formula & space group & system & method & average volume per atom [Å3/atom] & experiment \\
\hline
AuNi2MgN & P4/mmm, no. 123 & - & r²SCAN+rVV10 & 12 & - \\
ordered AlP0.75As0.25 & Amm2, no. 38 & - & DFT (LDA) & 21 & - \\
HfZr2 & P6/mmm & - & DFT-PBEsol & 22 & - \\
InCsS2 & I-4m2, no. 119 & - & DFT-PBEsol & 29 & - \\
NbSc2LiO6 & R3, no. 146 & biaxially strained by +1.5% in the (0001) plane & DFT-PBEsol & 12 & - \\
Au2AgLa & I4/mmm, no. 139 & - & DFT-PBEsol & 22 & - \\
PdRh3 & P-6m2 & - & PET-OMat-S (machine-learned potential) & 14 & - \\
Ir2CaBaGe6 & Amm2, no. 38 & external pressure of 9 GPa & MACE-MPA-0 (machine-learned potential) & 19 & - \\
HgF2 & P3m1, no. 156 & - & rVV10 & 15 & HgF2 (Fm-3m): volume 14.17 Å³/atom (diffraction) \\
Al6PAs5 & C222, no. 21 & - & PET-OMAD-S (machine-learned potential) & 22 & - \\
Cd3S2Se & Cmc21 & - & PET-OMAD-S (machine-learned potential) & 26 & - \\
CdCaO2 & P3121, no. 152 & - & DFT-PBEsol & 16 & - \\